Computed values

V₃S₂ in I4/mmm, no. 139 by rVV10 → incompressibility 77 GPa
KGaGeSe₃S in P1, no. 1 by hybrid DFT (HSE06) → incompressibility 21 GPa
NaMg₄Sb₃ in R3̄m, no. 166 by DFT-PBEsol → incompressibility 31 GPa
Y₂PtAu in Fm3̄m, no. 225 by PET-OMAD-S (machine-learned potential) → incompressibility 105 GPa
TiNbCu₄Al₂ in Pmm2, no. 25 by SevenNet-l3i5 (machine-learned potential) → incompressibility 138 GPa
ZrTaRu in I4mm, no. 107 by DFT-PBEsol → incompressibility 199 GPa
zinc-blende magnesium selenide in F4̄3m, no. 216 by DFT (LDA) → incompressibility 51 GPa [experimental value: MgSe (Fm-3m): bulk modulus 62.8 GPa (powder, energy-dispersive X-ray diffraction under pressure)]
Ga2AlB2P5 in R3m by DFT-PBEsol → incompressibility 104 GPa
ordered Mo₀.₃₇₅W₀.₆₂₅ in I4̄m2, no. 119 by DFT-PBEsol → incompressibility 308 GPa
TiMoPt₆ in P4/mmm, no. 123 by PET-OMat-S (machine-learned potential) → incompressibility 233 GPa
scheelite-type scandium vanadate in I4₁/a, no. 88 by DFT-PBEsol → incompressibility 172 GPa [experimental value: ScVO4 (zircon, I41/amd): bulk modulus 178 GPa (300 K, high-pressure powder XRD)]
La₃As₂S in P3̄m1, no. 164 by MACE-MPA-0 (machine-learned potential) → incompressibility 69 GPa